| formula | symmetry | system | theory | volume per atom [Å³ per atom] | measured |
|---|---|---|---|---|---|
| beta-Fe2PO5 | I41/amd | uniaxial strain ∥ [001]: +0.8% | MACE-MPA-0 (machine-learned potential) | 12 | unstrained Fe2PO5 (I41/amd): volume = 11.13 Å³/atom (17 K, diffraction) |
| monoclinic GaInPAs | Pm | under biaxial strain of -1.2% in the (100) plane | optB88-vdW | 25 | - |